First-principles data

Q: What does r2SCAN-L give for WIr2 (#63)?
A: The average DOS within approximately ±0.2 eV of the Fermi level is 0.572 states/eV per atom.

Q: What does r2SCAN give for Ba2H3Br (#164)?
A: The static dielectric constant ε0 is 10.5.

Task: estimate the MACE-MPA-0 (machine-learned potential) result for InP (indium phosphide) (shear strain of +3.6% between the [001] and [110] directions) (remark: without LO-TO splitting).
Answer: highest phonon wavenumber at q = 0 (without LO–TO splitting) 287 1/cm
Measurements on unstrained InP (zinc blende (B3), F-43m) find a highest zone-centre phonon of 306.9 cm⁻¹ (confocal micro-Raman).

Task: estimate the r2SCAN result for Hf3Au6Zn2Ga (Immm).
Answer: V/N 17.6 Å³ per atom

Task: estimate the SevenNet-0 (machine-learned potential) result for PbRuF6 (#148).
Answer: stiffness matrix element C44 17.15 GPa, Poisson's ratio (Voigt–Reuss–Hill average) 0.160, polycrystalline longitudinal elastic wave velocity vl 2.009 km s⁻¹, shear sound speed (polycrystalline) 1.278 km s⁻¹ and Debye temperature from elastic wave velocities 161.1 K

Task: estimate the SevenNet-l3i5 (machine-learned potential) result for Heusler TiCo2Al (#225) (under uniaxial strain of -1% in the [110] direction) (remark: without LO-TO splitting).
Answer: highest phonon wavenumber at q = 0 (without LO–TO splitting) 266 1/cm

Q: What does r2SCAN give for BeZn4SeTe4 (#44) (under biaxial strain of +1.5% in the (001) plane)?
A: The lowest zone-centre optic mode frequency (negative when imaginary) is 49.42 1/cm, the average high-frequency dielectric constant is 7.447 and the long-wavelength refractive index n∞ averaged over polarisation directions is 2.729.

Task: estimate the PET-MAD-S 1.6 (machine-learned potential) result for ScZrSi2As2 (P4mm).
Answer: V/N 18.3 Å³ per atom

Q: What does PBEsol give for RhCuTe4 (P2/m)?
A: The ΔEf is -0.24 eV/atom.

Task: estimate the HSE06 result for RuIrGe2 (#26).
Answer: calculated energy band gap 0.00 eV

Task: estimate the PBEsol result for Na2HgTe2 (#11) (in the In2HgTe2 lattice).
Answer: average DOS within approximately ±0.2 eV of the Fermi level 0.611 states/eV per atom

Task: estimate the r2SCAN result for HfV2C2 (#71).
Answer: average DOS within approximately ±0.4 eV of the Fermi level 0.364 states/eV per atom

Q: What does HISS give for WNbC2 (Pmm2)?
A: The average DOS within approximately ±0.2 eV of the Fermi level is 0.462 states/eV per atom and the mean Fermi speed is 4.472 10⁵ m/s.

Q: What does vdW-DF-cx give for Fe2RhAu (#12)?
A: The average DOS within approximately ±0.4 eV of the Fermi level is 0.853 states/eV per atom, the spin polarization around the Fermi energy is -43.07 % and the maximum site-projected spin moment is 2.925 μB.

Q: What does PET-OMat-S (machine-learned potential) give for Nb2WSi6 (#21)?
A: The lowest zone-centre optic mode frequency (negative when imaginary) is 145.4 1/cm.

Task: estimate the r2SCAN result for SrHfAu2 (#123).
Answer: V/N 23.1 Å³ per atom